Calculated properties

| Compound | Space group | Case | measured | Functional | Remark | Result |
|---|---|---|---|---|---|---|
| Co3Ni2 | R-3m | (10-11) surface, 8.5 Å film | - | N12 | - | work function 4.29 eV |
| FePt2Au3 | Cm | - | - | DFT (r2SCAN) | - | density of states N(E) averaged over approximately EF ± 0.4 eV 0.613 states/eV per atom; spin polarization around the Fermi energy -43.69 %; highest spin moment of any atom 3.361 μ_B; enthalpy of mixing ΔH_mix from the C2/m end members FePt₅ and FeAu₅ 23.16 meV per atom |
| ordered Mg₀.₂Zn₀.₂Cd₀.₆S₀.₂Te₀.₈ | Cc | - | - | DFT (r2SCAN) | - | calculated density 5.157 g/cm^3; mean nearest-neighbour distance 2.621 Å; length of lattice vector a 7.687 Å; unit-cell parameter b 22.33 Å; unit-cell parameter c 7.686 Å; conventional-cell β 108.8 degrees |
| Sn₂InSbSe₅ | P2₁ | - | - | hybrid DFT (HSE06) | - | calculated largest gap near EF 1.189 eV; calculated energy gap between occupied and unoccupied states 1.189 eV |
| V₃C | - | slab model of the (100) surface, ca. 8 Å thick | - | DFT (PBEsol) | - | density of states N(E) averaged over approximately EF ± 0.2 eV 0.949 states/eV per atom; spin polarization around the Fermi energy -26.61 %; highest spin moment of any atom 0.708 μ_B |
| Ge₃Si₂C (112̄0) surface | P3m1 | film 5.5 angstroms in thickness | - | GAM | - | density of states N(E) averaged over approximately EF ± 0.2 eV 0.253 states/eV per atom |
| FePd₃ | P6₃/mmc | Cu at the Fe position, on 1 of 6 sublattice sites | - | DFT (r2SCAN) | - | substitutional energy 0.47 eV |
| Co2Rh4Ni5 | P-1 | - | - | hybrid DFT (HSE06) | - | calculated bandgap 0.00 eV |
| HfPo (001) surface | Fm3̄m | film 11.9 angstroms in thickness | - | DFT (r2SCAN) | - | surface energy -1.24 J/m^2 |
| LaScO3 | P21/m | - | LaScO3 (Pnma): volume 13.31 Å³/atom (diffraction) | DFT (PBEsol) | - | average volume per atom 15.6 Å3/atom |
| alpha-As₂Te₃ | C2/m | Nb at the As position (3-fold site), on 1 of 12 sublattice sites | - | MS0 | doubtful: the moment doesn't fit the electron count, so bands are partly filled on this k-mesh | total spin moment ms of the cell 1.233 μ_B; highest spin moment of any atom 0.710 μ_B |
| ZrTe₃ | P2₁/m | - | band gap 0 eV (monoclinic, a metal, no gap) | HISS | - | calculated bandgap 0.00 eV |
| In₈Se (110) surface | I4/mmm | film 16.0 angstroms in thickness | - | r²SCAN+SOC | doubtful: it includes the strain energy of another functional's geometry | surface energy 0.26 J/m^2 |
| Pt₃Cu | - | slab model of the (110) surface, ~10 Å thick ({100} of the parent cubic lattice) | - | hybrid DFT (HSE06) | - | density of states N(E) averaged over approximately EF ± 0.2 eV 0.751 states/eV per atom |
| NbCrCo | Amm2 | neutral Nb on the Co site (next to 4 Co, 2 Cr and 6 Nb), relative to the pure elements, supercell of 36 atoms | - | DFT (r2SCAN) | - | defect formation energy 1.00 eV |
| Y₂Sc₂Ag₃Hg₅ | P1 | - | - | GAM | doubtful: it includes the strain energy of another functional's geometry | ΔEf 0.09 eV per atom |
| RbUO3 | Pm-3m | Tl substituting for Rb, 1 in 7 | - | hybrid DFT (HSE06) | - | calculated energy gap between occupied and unoccupied states 3.340 eV; total spin moment ms of the cell 7 μ_B; highest spin moment of any atom 0.879 μ_B |
| cristobalite-like GeSe2 | I-42d | Rh substituting for Ge, 1 in 10 | undoped GeSe2 (amorphous): optical gap 2.18 eV (298 K, Tauc gap) | DFT (r2SCAN) | - | calculated largest gap near EF 0.379 eV; calculated energy gap between occupied and unoccupied states 0.000 eV |
| Mn₂Co₄PdPtNi₈ | I4̄2m | - | - | DFT (PBEsol) | - | calculated density 10.35 g/cm^3; mean nearest-neighbour distance 2.483 Å; length of lattice vector a 5.018 Å; unit-cell parameter c 14.22 Å; average distance from Pd to its 12 nearest neighbors 2.532 Å; average distance from Pt to its 12 nearest neighbors 2.532 Å |
| Ag2ZnSiO4 | Pc | Pb substituting for Si, 1 in 4 | - | DFT (r2SCAN) | - | length of lattice vector a 5.514 Å; unit-cell parameter b 5.579 Å; unit-cell parameter c 8.884 Å; avg. dopant–NN distance (4 neighbors) 2.076 Å; per-atom volume change ΔV/V0 4.423 % |
| Zr4FeCu3 | P4/mmm | neutral Cu vacancy (site 1 of 2), 32-atom cell, from the pure elements | - | TM | doubtful: it includes the strain energy of another functional's geometry | defect formation energy 1.39 eV |
| TaTi₃Ru₄ | Im3̄m | - | - | SevenNet-0 (machine-learned potential) | - | GH 45.36 GPa; Young's modulus (Voigt–Reuss–Hill average) 127.5 GPa; maximum zone-centre vibrational frequency of the computational cell 184.1 cm⁻¹; enthalpy of mixing ΔH_mix from the Pm3̄m end members TiRu and TaRu -10.56 meV per atom; νH 0.406; isotropic aggregate VP 5.331 km s⁻¹ |
| Hf₂VPt (110) surface | P4/mmm | film 6.9 angstroms in thickness | - | BLYP | doubtful: it includes the strain energy of another functional's geometry | surface energy 1.52 J/m^2 |
| YAuBi₂ | - | slab model of the (101) surface, film thickness ca. 8 Å, Miller indices {112} in the underlying tetragonal lattice, Sb substitution at the outermost Bi positions | - | BEEF-vdW | - | work function 4.38 eV |
| Sr₃ScRhO₆ | R3̄c | - | - | RS-DDH | - | calculated largest gap near EF 4.730 eV; calculated energy gap between occupied and unoccupied states 4.730 eV |
| CaZn2GaAl | I-4m2 | (100) surface, 8.1 Å film | - | hybrid DFT (HSE06) | doubtful: it includes the strain energy of another functional's geometry | surface energy 0.99 J/m^2 |
| BiSnO2Br | Fmm2 | - | - | hybrid DFT (HSE06) | - | average volume per atom 19.9 Å3/atom |
| In₃Ga₂Sn₂ | C2/m | - | - | vdW-DF-C09 | doubtful: it includes the strain energy of another functional's geometry | ΔEf 0.01 eV per atom |
| WCuAl (0001) surface | P3₁12 | film 10.6 angstroms in thickness | - | DFT (r2SCAN) | - | surface energy 1.78 J/m^2 |
| MgScRh₄ | F4̄3m | - | - | r²SCAN+rVV10 | - | density of states N(E) averaged over approximately EF ± 0.4 eV 0.806 states/eV per atom |
| VSi₂ | P3₂12 | Bi at the vanadium position, on 1 of 9 sublattice sites | - | hybrid DFT (HSE06) | - | substitutional energy 7.78 eV |
| In2TeS | R3m | sheet, 3 layers | - | rVV10 | doubtful | ionisation energy 5.94 eV |